{"compound": "CuPt-ordered Ga2AsSb", "method": "LDA", "average volume per atom [Å³ per atom]": 25.2}
{"compound": "Sn3Ge2Si", "space_group": "Cm", "system": "-2.4% uniaxial strain along [100]", "method": "GGA-PBEsol", "average volume per atom [Å³ per atom]": 27.5}
{"compound": "hexagonal cadmium(II) telluride", "method": "revTPSS", "average volume per atom [Å³ per atom]": 35.2, "expt.": "CdTe (F-43m): volume 34.01 Å³/atom (diffraction)"}
{"compound": "ScBi2SbTe6", "space_group": "R3m", "system": "+2.4% biaxial strain in the (0001) plane", "method": "PET-MAD-S 1.6+D3(BJ) (machine-learned potential)", "average volume per atom [Å³ per atom]": 33.9}
{"compound": "Ge7C", "space_group": "Amm2", "method": "GGA-PBE", "average volume per atom [Å³ per atom]": 21.0}
{"compound": "Ti4C3", "space_group": "R3m", "system": "+1% uniaxial strain along [0001]", "method": "MACE-MPA-0 (machine-learned potential)", "average volume per atom [Å³ per atom]": 11.8}
{"compound": "In2Ga3AlN6", "space_group": "No. 156", "method": "GGA-PBEsol", "average volume per atom [Å³ per atom]": 12.5}
{"compound": "Gd2SbO2", "space_group": "No. 139", "method": "GGA-PBEsol", "average volume per atom [Å³ per atom]": 19.6}
{"compound": "GaSbSe3", "space_group": "Immm", "method": "GGA-PBE", "average volume per atom [Å³ per atom]": 24.5}
{"compound": "CoCuGaSb", "space_group": "No. 26", "system": "(001) in-plane biaxial strain of +2%", "method": "GGA-PBEsol", "average volume per atom [Å³ per atom]": 15.4}
{"compound": "BiVS4", "space_group": "No. 187", "system": "ε_[11-20] = +1.6%, uniaxial", "method": "PBE+D3(BJ)", "average volume per atom [Å³ per atom]": 20.1}
{"compound": "ReO3-type tungstic oxide", "method": "GGA-PBE", "average volume per atom [Å³ per atom]": 14.0, "expt.": "WO3 (P21/c): volume 13.24 Å³/atom (diffraction)"}
{"compound": "orthorhombic Ba2SiO4", "space_group": "Pnma", "system": "+1.5% biaxial strain in the (010) plane", "method": "GGA-PBEsol", "average volume per atom [Å³ per atom]": 15.9, "expt.": "unstrained Ba2SiO4 (Pnma): volume 15.84 Å³/atom (diffraction)"}
{"compound": "Ca2SrP2O8", "space_group": "R-3m", "method": "r2SCAN+rVV10", "average volume per atom [Å³ per atom]": 11.7}
{"compound": "SnNiPF", "space_group": "No. 123", "system": "at 4 GPa", "method": "LDA", "average volume per atom [Å³ per atom]": 15.2}
{"compound": "EuPd2Ge2", "space_group": "P4/nmm", "system": "-0.75% biaxial strain in the (110) plane", "method": "PET-OMat-S (machine-learned potential)", "average volume per atom [Å³ per atom]": 19.6}